Simulation summary

PBEsol run on monoclinic ordered SrLuCuSe1.5S1.5 in Cm (remark: without LO-TO splitting) finished: highest Γ-point phonon frequency = 287 cm-1
PET-OMat-S (machine-learned potential) run on orthorhombic WNbFe in Imma (remark: without LO-TO splitting) finished: highest Γ-point phonon frequency = 381 cm-1
PBEsol run on orthorhombic Ti3Nb3Ir2 in Pmm2 (remark: without LO-TO splitting) finished: highest Γ-point phonon frequency = 330 cm-1
HSE06 run on tetragonal Zr2GaSb3 in P-4m2 (remark: without LO-TO splitting) finished: highest Γ-point phonon frequency = 205 cm-1
MACE-MPA-0 (machine-learned potential) run on CuGaAl in I4mm (remark: without LO-TO splitting) finished: highest Γ-point phonon frequency = 207 cm-1
PET-MAD-S 1.6+D3(BJ) (machine-learned potential) run on tetragonal KH4WNS4 in I-4 (remark: without LO-TO splitting) finished: highest Γ-point phonon frequency = 3156 cm-1
HSE06 run on trigonal Mo4W5 in P-3m1 (remark: without LO-TO splitting) finished: highest Γ-point phonon frequency = 262 cm-1
PBEsol run on tetragonal Ti3Zn2Ga in P4/mmm (remark: without LO-TO splitting) finished: highest Γ-point phonon frequency = 264 cm-1
PET-OMat-S (machine-learned potential) run on monoclinic AuGeAs2 in C2/m (remark: without LO-TO splitting) finished: highest Γ-point phonon frequency = 227 cm-1
PBEsol run on tetragonal K2TlVSe4 in I-42m, at 1 GPa (remark: without LO-TO splitting) finished: highest Γ-point phonon frequency = 375 cm-1
r2SCAN run on hexagonal LuTaN2 in P6_3/mmc (remark: without LO-TO splitting) finished: highest Γ-point phonon frequency = 678 cm-1
LDA run on trigonal In3PAsSb in P3m1 (remark: without LO-TO splitting) finished: highest Γ-point phonon frequency = 308 cm-1
MACE-MPA-0 (machine-learned potential) run on tetragonal Ba2Y2LiAg3 in I4mm, -0.5% uniaxial strain along [001] (remark: without LO-TO splitting) finished: highest Γ-point phonon frequency = 279 cm-1
PBEsol run on tetragonal IrCu8 in I4/mmm, +0.75% uniaxial strain along [110] (remark: without LO-TO splitting) finished: highest Γ-point phonon frequency = 244 cm-1
optB88-vdW run on tetragonal MgSe in P4_2/mnm (remark: without LO-TO splitting) finished: highest Γ-point phonon frequency = 308 cm-1
HSE06 run on tetragonal Zn3IrAu2 in P4/mmm (remark: without LO-TO splitting) finished: highest Γ-point phonon frequency = 205 cm-1
SevenNet-l3i5 (machine-learned potential) run on Co2Ni4In2BC in I4/mmm, on the lattice of Ir2Ni4In2BC (remark: without LO-TO splitting) finished: highest Γ-point phonon frequency = 604 cm-1
PET-OMat-S (machine-learned potential) run on Cu2Au2Ag in C2/c, +0.75% biaxial strain in the (001) plane (remark: without LO-TO splitting) finished: highest Γ-point phonon frequency = 196 cm-1
MACE-MPA-0 (machine-learned potential) run on NaVCl3 in P63/mmc (remark: not the ground state; without LO-TO splitting) finished: highest Γ-point phonon frequency = 283 cm-1
r2SCAN run on rhombohedral ZnSnSbBi in R3m (remark: without LO-TO splitting) finished: highest Γ-point phonon frequency = 181 cm-1
PBEsol run on orthorhombic ordered PbSe0.6Te0.4 in Immm, at 2 GPa (remark: without LO-TO splitting) finished: highest Γ-point phonon frequency = 144 cm-1
PBEsol run on tetragonal GaAs in I4mm (remark: without LO-TO splitting) finished: highest Γ-point phonon frequency = 226 cm-1 [lab value: GaAs (F-43m): highest zone-centre phonon = 269 cm⁻¹ (far-infrared ellipsometry)]
optB88-vdW run on stannite Cu2ZnSiTe4 in I-42m (remark: without LO-TO splitting) finished: highest Γ-point phonon frequency = 324 cm-1
HSEsol run on tetragonal Y4Au3Li in P4/mmm (remark: without LO-TO splitting) finished: highest Γ-point phonon frequency = 338 cm-1
BLYP run on rhombohedral LaAuO2 in R-3m, +1.5% biaxial strain in the (0001) plane (remark: without LO-TO splitting) finished: highest Γ-point phonon frequency = 568 cm-1
r2SCAN run on Sr3Mg2Cu2As4 in P-3m1 (remark: without LO-TO splitting) finished: highest Γ-point phonon frequency = 290 cm-1
PBEsol run on trigonal Mg2LaS3 in P-3m1 (remark: without LO-TO splitting) finished: highest Γ-point phonon frequency = 360 cm-1
r2SCAN run on orthorhombic YNiB2 in Amm2, at 6 GPa (remark: without LO-TO splitting) finished: highest Γ-point phonon frequency = 1053 cm-1
PBEsol run on BaCu2Sn in R-3m (remark: without LO-TO splitting) finished: highest Γ-point phonon frequency = 201 cm-1
PBEsol run on trigonal TaCo2P2 in P-3m1 (remark: without LO-TO splitting) finished: highest Γ-point phonon frequency = 448 cm-1
PBEsol run on cubic In3Sn in Pm-3m (remark: without LO-TO splitting) finished: highest Γ-point phonon frequency = 107 cm-1
CHGNet 0.3.0+D3(BJ) (machine-learned potential) run on Y2Ge2O7 in C2/m, +2% biaxial strain in the (001) plane (remark: without LO-TO splitting) finished: highest Γ-point phonon frequency = 852 cm-1